With r2SCAN, we obtain for tetragonal AgCuIn<sub>2</sub>Te<sub>4</sub> (space group I-42m) (remark: without LO-TO splitting) a maximum zone-center phonon frequency (no LO-TO splitting) of 175 cm-1. Calculations on Ga8PAs5Sb2 (space group R3m) with r2SCAN yield a volumetric mass density of 5.239 g/cm^3, an average nearest-neighbor distance of 2.459 angstrom, a length of lattice vector a of 4.073 angstrom and a mean distance d<sub>avg</sub> of the 4 nearest atoms from the Ga site of 2.496 angstrom. With r2SCAN, we obtain for tetragonal Pt<sub>4</sub>Ni (space group I4/m) a length of lattice vector a of 6.121 angstrom, a lattice parameter c of 3.882 angstrom, a volumetric mass density of 19.16 g/cm^3, an average nearest-neighbor distance of 2.708 angstrom and a mean Ni–neighbor distance (12 nearest neighbors) of 2.732 angstrom. With HSE06, we obtain for MgHg4Se2Te3 (space group I-4m2) a computed E<sub>g</sub>^dir of 0.232 eV. Calculations on SO2 (space group P212121) (+1.5% shear strain between [001] and [010]) with HSE06+D3 yield an average nearest-neighbor distance of 1.423 angstrom, a smallest first-neighbour distance of sulfur of 1.422 angstrom and a maximum first-shell S–neighbour separation r<sub>max</sub> of 1.425 angstrom. With PBEsol, we obtain for monoclinic PbZrO<sub>3</sub> (space group P2<sub>1</sub>/m) (at 12 GPa) a cell volume per atom of 12.5 Å3/atom. Experimentally, PbZrO3 (Pbam) at ambient pressure has a volume of 14.25 Å³/atom (300 K, diffraction). With r2SCAN, we obtain for tetragonal Ga<sub>4</sub>SbAsBi<sub>2</sub> (space group I-4) a cell volume per atom of 28.7 Å3/atom. Calculations on VNb2N3 (space group Cm) with HISS yield a computed energy band gap of 0.00 eV. Calculations on trigonal NaAlSe<sub>2</sub> (space group P-3m1) with BEEF-vdW yield a reciprocal of the direction-averaged inverse hole effective mass of 0.560 m₀, a VRH shear modulus G of 29.79 GPa, a Young's modulus (Voigt–Reuss–Hill average) of 74.40 GPa, a single-crystal elastic constant C11 of 104.1 GPa and a single-crystal elastic constant C12 of 34.55 GPa. With r2SCAN, we obtain for tetragonal BeO (space group P4<sub>2</sub>/mnm) (+4.5% uniaxial strain along [100], other dimensions held) an average nearest-neighbor distance of 1.632 angstrom, a smallest first-neighbour distance of beryllium of 1.632 angstrom and a maximum first-shell Be–neighbour separation r<sub>max</sub> of 1.720 angstrom. With SevenNet-0 (machine-learned potential), we obtain for hexagonal EuAgBi (space group P6<sub>3</sub>mc) a formation energy from the elements of -0.62 eV/atom. With r2SCAN, we obtain for ZnAl2GeO6 (space group R3) (remark: without LO-TO splitting) a maximum zone-center phonon frequency (no LO-TO splitting) of 733 cm-1. With HSE06, we obtain for trigonal SrAg<sub>2</sub>Se<sub>2</sub> (space group P-3m1) a computed energy band gap of 1.49 eV. Calculations on GaNbF6 (space group Fm-3m) with WC yield a computed E<sub>g</sub>^dir of 3.755 eV. With vdW-DF-cx, we obtain for trigonal MgZnO<sub>2</sub> (space group P3m1) (+3% uniaxial strain along [0001]) a strain energy of 3.412 meV per atom and a uniaxial stress (tension positive) of 2.992 GPa. With r2SCAN, we obtain for tetragonal ZnLaCoAl<sub>2</sub> (space group P4/mmm) a computed energy band gap of 0.00 eV. With rVV10, we obtain for La2GaSbTe6 (space group Cm) (on the lattice of La2InSbTe6) (remark: without LO-TO splitting) a maximum zone-center phonon frequency (no LO-TO splitting) of 203 cm-1. With r2SCAN, we obtain for orthorhombic HgO (+1% biaxial strain in the (001) plane) a computed E<sub>g</sub>^dir of 1.960 eV. With r2SCAN, we obtain for tetragonal MgAlIn<sub>2</sub> (space group I-4m2) (-3% biaxial strain in the (001) plane) an out-of-plane strain normal to (001) of 4.936 %. Calculations on Mn6GaSn2Si3 (space group Cmmm) (at 8 GPa) with PBEsol yield an average DOS within approximately ±0.4 eV of the Fermi level of 0.989 states/eV per atom, a spin polarization ratio near the Fermi energy of -34.05 % and a maximum spin magnetic moment on a single atom of 1.378 μB. With MS1, we obtain for hexagonal Ca<sub>2</sub>PdAgP<sub>2</sub> (space group P-6m2) (on the lattice of Ca2PdCuP2) an average DOS within approximately ±0.2 eV of the Fermi level of 0.153 states/eV per atom. With r2SCAN+D4, we obtain for BaSr3SbBr5 (space group Imm2) (-1.6% biaxial strain in the (010) plane) a computed energy band gap of 1.63 eV. Calculations on trigonal Bi<sub>4</sub>Sb<sub>2</sub>S<sub>3</sub> (space group P-3m1) with HSE06+D3(BJ) yield a computed E<sub>g</sub>^dir of 0.987 eV. Calculations on hexagonal LaAlSn (space group P-6m2) with HSE06 yield a formation energy from the elements of -0.72 eV/atom.